Li2MoO3(TeO3) (P21/c): theory against experiment

Density. Calculations give 4.53 g/cm³ with r2SCAN meta-GGA. Measurements give 4.548 g/cm³ (X-ray density, X-ray structure determination).

Volume. Calculations give 13.16 Å³/atom with vdW-DF2, 12.29 Å³/atom with AM05, 12.07 Å³/atom with MS2, 11.99 Å³/atom with r2SCAN0, 12.22 Å³/atom with r2SCAN meta-GGA, 11.37 Å³/atom with DFT-LDA, 12.72 Å³/atom with DFT (PBE), 11.81 Å³/atom with HSEsol, 12.09 Å³/atom with PBE+D3, 12.01 Å³/atom with DFT (PBEsol), 12.24 Å³/atom with HSE06 hybrid DFT, 12.44 Å³/atom with rVV10, 12.2 Å³/atom with rev-vdW-DF2 and 12.27 Å³/atom with PBE0. Measurements give 12.17 Å³/atom (293 K, diffraction).